rhombohedral ScIn5N6 (R3, #146), carbon dopant on a nitrogen site (site 3 of 4), 1 in 12 | r2SCAN | computed largest gap near E_F: 0.386 eV | computed ε(lowest unoccupied) − ε(highest occupied): 0.386 eV
C49 TiSi2 (Cmcm) | PET-OMAD-S (machine-learned potential) | mean atomic volume: 13.9 Å³/atom; vs measured: TiSi2 (Fddd): volume = 14.14 Å³/atom (diffraction)
monoclinic Ga8TeSSe6 (Cm, #8) | r²SCAN+D3(BJ) | formation enthalpy: -0.65 eV/atom
SnGeSi6O16 (Fmmm) | PBE+D3(BJ) | hole conductivity effective mass (directional harmonic mean): 1.371 m0